Q: What does rev-vdW-DF2 give for orthorhombic N (space group #71)?
A: The calculated bandgap is 6.97 eV.
Experiment gives N2 (Pa-3) an optical gap of 8.5 eV (film, 6 K, VUV absorption).

Task: estimate the vdW-DF-C09 result for tetragonal CuTaAl₆ (space group #123) (on the lattice of TiTaAl6).
Answer: DOS within ~0.2 eV of EF 0.506 states/eV per atom

Task: estimate the HISS result for RuCu2 (space group P-3m1) (remark: without LO-TO splitting).
Answer: top zone-centre optical mode 224 1/cm

Q: What does LDA give for cubic MgHfF₆ (space group #225)?
A: The mean atomic volume is 15.1 A^3/atom.

Task: estimate the vdW-DF-C09 result for AuYTe2 (space group R3m).
Answer: minimum optical phonon frequency ω_min at the Γ point (imaginary modes negative) 21.60 1/cm

Q: What does PBEsol give for tetragonal Sr₂Cd₂SiGe (space group #99)?
A: The minimum optical phonon frequency ω_min at the Γ point (imaginary modes negative) is 84.60 1/cm.

Q: What does PBEsol give for Hf2Ti2GeSi (space group P4mm)?
A: The elastic tensor component C33 is 306.5 GPa, the elastic tensor component C44 is 91.93 GPa and the ν_VRH is 0.287.

Q: What does PBEsol give for CsRbTe2 (space group Pmc21)?
A: The formation enthalpy is -0.84 eV per atom.

Task: estimate the HSE06 result for orthorhombic TaV₂Ge₆ (space group #21).
Answer: DOS within ~0.2 eV of EF 0.360 states/eV per atom

Q: What does r²SCAN give for trigonal CaMg₂AsBi (space group #156)?
A: The mean atomic volume is 26.6 A^3/atom.

Task: estimate the HSE06 result for rhombohedral Si₅CGe₄ (space group #160) (-3% uniaxial strain along [0001]).
Answer: DOS within ~0.2 eV of EF 0.034 states/eV per atom, strain energy per atom 11.59 meV per atom and uniaxial stress σ (positive in tension) -6.480 GPa

Task: estimate the rSCAN result for tetragonal Mg₂SSe (space group #115) (+1.5% biaxial strain in the (100) plane).
Answer: calculated lowest direct bandgap 3.251 eV

Q: What does r²SCAN give for orthorhombic Co₁₀SiGe (space group #44)?
A: The DOS within ~0.4 eV of EF is 0.908 states/eV per atom, the spin polarization near EF is -70.08 %, the frequency of the highest optical mode at Γ in the computed cell is 335.9 1/cm, the max. atomic spin moment ms is 1.812 μB and the ΔE_mix vs. P-62m Co₅Si and P-62m Co₅Ge is 0.174 meV per atom.

Q: What does PBEsol give for cubic NbO (space group #221) (+2% biaxial strain in the (110) plane) (remark: without LO-TO splitting)?
A: The top zone-centre optical mode is 491 1/cm.

Q: What does PBEsol give for Na3AsS4 (space group Pmn21)?
A: The mean atomic volume is 26.9 A^3/atom.

Q: What does SevenNet-l3i5 (machine-learned potential) give for rhombohedral Cd₂Ga₂O₅ (space group #160)?
A: The mean atomic volume is 13.2 A^3/atom.